Calculated properties

We ran DFT-r2SCAN on monoclinic ordered LiSn0.5Ge0.5Se1.5S0.5 [Cm] and found that its mean atomic volume is 24 Å3/atom.
When orthorhombic ordered Ta0.5Nb0.5As0.5P0.5 [Pmm2] (-3% (001) biaxial strain) is calculated with HSE12s, the mean atomic volume is 16 Å3/atom.
We ran DFT-PBEsol on gamma′-Co3Ta and found that its mean atomic volume is 12 Å3/atom. When Co3Ta (Pm-3m) is measured, the volume is 12.36 Å³/atom (diffraction).
We ran r2SCAN+D3(BJ) on orthorhombic GaSc2P [Cmcm] (+1% (001) biaxial strain) and found that its mean atomic volume is 19 Å3/atom.
When hexagonal WC is calculated with MACE-MPA-0 (machine-learned potential), the mean atomic volume is 10 Å3/atom. As measured, it has a volume of 10.38 Å³/atom (diffraction).
When AlBAs2 [P-4m2] is calculated with WC, the mean atomic volume is 18 Å3/atom.
We ran DFT-HSE06 on ZrIrZnIn [F-43m] (+1% uniaxial strain along [110]) and found that its mean atomic volume is 17 Å3/atom.
We ran r2SCAN+D3(BJ) on trigonal ordered Mg0.25Cd0.5Hg0.25Se [P3m1] and found that its mean atomic volume is 28 Å3/atom.
When SiF4 [I-43m] is calculated with HSE06+D3 (remark: doubtful: two programs disagree under rev-vdW-DF2), the mean atomic volume is 16 Å3/atom. Experiment gives it a volume of 15.83 Å³/atom (diffraction).
When V2WMo [Fm-3m] (at 3 GPa) is calculated with PET-MAD-S 1.6 (machine-learned potential), the mean atomic volume is 14 Å3/atom.
When monoclinic TaBiSrBaO6 [Cm] is calculated with r2SCAN+rVV10, the mean atomic volume is 15 Å3/atom.
When tetragonal K2TeCl4I2 [I4/mmm] (at p = 4.5 GPa) is calculated with r2SCAN+D3(BJ)-ATM, the mean atomic volume is 28 Å3/atom.
We ran DFT-PBEsol on tetragonal ordered Mg0.5Zn0.5Se0.5S0.5 [I4_1md] and found that its mean atomic volume is 18 Å3/atom.
We ran DFT-r2SCAN on tetragonal Ga4LuN5 [I4/m] and found that its mean atomic volume is 10 Å3/atom.
We ran DFT-PBEsol on orthorhombic AuAg2 [Immm] and found that its mean atomic volume is 17 Å3/atom.
We ran DFT-r2SCAN on cubic Ru2ZrSi [Fm-3m] (at p = 3 GPa) and found that its mean atomic volume is 15 Å3/atom.